Computed values

crystal; space group; case; method; remark; result; measured
Co3Ti (100); No. 139; film thickness 7.1 Å; WC; doubtful; theoretical bandgap energy 0.00 eV; -
SnCuLa3S7; No. 173; substitutional Zn on the Cu site, 1/4 substitution; vdW-DF2; doubtful: it includes the strain energy of another functional's geometry; ΔE_sub -0.17 eV; -
AuCaSb (11-20); No. 186; film thickness 9.3 Å; HSE06; -; theoretical bandgap energy 0.53 eV; -
AgSbS2; No. 62; -; r²SCAN; -; atomic volume 23.9 Å^3/atom; AgSbS2 (C2/c): volume = 23.17 Å³/atom (diffraction)
Pd2CaSb; No. 62; -; PBEsol; -; θ_D^el 237.3 K; -
PtSr2H6; No. 64; -; N12-SX; -; theoretical direct gap E_g,dir 2.264 eV; -
AgBa4P; No. 10; -; r2SCAN-L; -; mean density of states in a window of roughly ±0.4 eV centred on E_F 1.025 states/eV per atom; -
Rh2MoTi3; No. 164; substitutional Ru on the Rh site (next to 8 Ti), 1/12 substitution; r2SCAN+SOC; -; mean density of states in a window of roughly ±0.4 eV centred on E_F 0.416 states/eV per atom; -